When MnRh2Al4 (R-3m) is calculated with r2SCAN meta-GGA, the average volume per atom is 14.8 Å³/atom.
We ran HSE06 hybrid DFT on Ca2Pt3O8 (R-3m, no. 166) and found that its average volume per atom is 13.1 Å³/atom. Experimentally, it has a volume of 13.13 Å³/atom (diffraction).
When CaCu3As2 (R-3m) is calculated with HSE06+D3, the average volume per atom is 16.8 Å³/atom.
When Y2Co7 (R-3m, no. 166) is calculated with r2SCAN meta-GGA, the average volume per atom is 14.4 Å³/atom.